AuSn₄ (P4/mcc, no. 124) / r2SCAN+rVV10 / volume: 24.8 Å³/atom; vs measured: AuSn4 (Aea2): volume 24.84 Å³/atom (diffraction)